Calculated properties

PET-OMat-S (machine-learned potential) run on Lu2CuGa8 [P4/mmm] finished: bulk modulus = 71 GPa
SevenNet-0 (machine-learned potential) run on ScInN2 [P4/mmm] finished: bulk modulus = 185 GPa
r2SCAN+D3(BJ) run on hafnium(IV) telluride [P6_3/mmc] finished: bulk modulus = 31 GPa
EAM (force field) run on ZrW2Mo [P2/m] finished: bulk modulus = 231 GPa
MACE-MPA-0 (machine-learned potential) run on Mn3Fe3Zr2N2 [P-4m2] finished: bulk modulus = 147 GPa
PET-OMat-S+D3(BJ) (machine-learned potential) run on BiSbSe3 [R3m] finished: bulk modulus = 39 GPa
PET-MAD-S 1.6+D3(BJ) (machine-learned potential) run on HfTiCl8 [P2] finished: bulk modulus = 13 GPa
PET-OMat-S (machine-learned potential) run on Ba3Fe2O6 [I4/mmm] finished: bulk modulus = 92 GPa
PBE run on barium boride [Pm-3m] finished: bulk modulus = 145 GPa
PBE run on 2H-zinc(II) selenide finished: bulk modulus = 58 GPa; vs measured: ZnSe (F-43m): bulk modulus 62.4 GPa
GFN1-xTB (tight binding) run on Ga3P2As [Imm2] finished: bulk modulus = 65 GPa
PBE run on Mg3Sn [Pm-3m] finished: bulk modulus = 43 GPa